[PBEsol] Ge7N16Si [R-3, no. 148]: volume per atom = 8.4 Å^3/atom
[MEAM (force field)] TiV2 [P6_3/mmc, no. 194]: volume per atom = 14.9 Å^3/atom
[SevenNet-0 (machine-learned potential)] 3R-CuGaO2: volume per atom = 11.3 Å^3/atom [experimental value: volume = 11.32 Å³/atom (diffraction)]
[PBEsol] Co4ZnAl5 [P4/mmm]: volume per atom = 11.9 Å^3/atom
[r2SCAN] AsLaPd [Cmcm, no. 63]: volume per atom = 22.4 Å^3/atom
[mBEEF] TaRh2Al [I4/mmm]: volume per atom = 14.4 Å^3/atom
[AM05] Ba2IrS6Sr2 [R32, no. 155]: volume per atom = 25.0 Å^3/atom
[r2SCAN+D3(BJ)] NaTlO2 [I41/amd]: volume per atom = 13.2 Å^3/atom
[MACE-MPA-0 (machine-learned potential)] TaVW4 [P4/mmm, no. 123]: volume per atom = 16.0 Å^3/atom
[PBEsol] PbCd3S4 [Cm]: volume per atom = 25.2 Å^3/atom
[r2SCAN] CsKNa2Te2 [P2_1/m, no. 11]: volume per atom = 38.0 Å^3/atom
[PBEsol] BiSc3Te2 [Immm, no. 71]: volume per atom = 25.0 Å^3/atom
[PBEsol] C4Zr5 [R-3m, no. 166]: volume per atom = 14.1 Å^3/atom
[PET-OMat-S (machine-learned potential)] Al5CoCu2Ru [Imm2, no. 44]: volume per atom = 15.9 Å^3/atom
[r2SCAN] B3CHf2 [Imm2, no. 44]: volume per atom = 9.6 Å^3/atom
[mBEEF] Ba3MgO [Pm-3m, no. 221]: volume per atom = 35.5 Å^3/atom
[OFR2] CuLa2Mg4Pt [Amm2, no. 38]: volume per atom = 22.8 Å^3/atom
[r2SCAN] ZnGa2S2Se2 [P1]: volume per atom = 22.6 Å^3/atom
[r2SCAN+rVV10] La2Ni3Si2 [C2/m, no. 12]: volume per atom = 17.6 Å^3/atom [experimental value: La2Ni3Si2 (P21/c): volume = 18.65 Å³/atom (293 K, diffraction)]
[rev-vdW-DF2] AgS2TaO7 [Cmcm]: volume per atom = 13.8 Å^3/atom
[r2SCAN] Hf3N8ScWY2 [C2/m, no. 12]: volume per atom = 12.7 Å^3/atom
[SevenNet-l3i5 (machine-learned potential)] Hf3Te [I-4, no. 82]: volume per atom = 22.2 Å^3/atom
[r2SCAN] As6Os7Ru2 [R3, no. 146]: volume per atom = 15.4 Å^3/atom
[PET-MAD-S 1.6+D3(BJ) (machine-learned potential)] Br6GeRbSc [P312, no. 149]: volume per atom = 35.7 Å^3/atom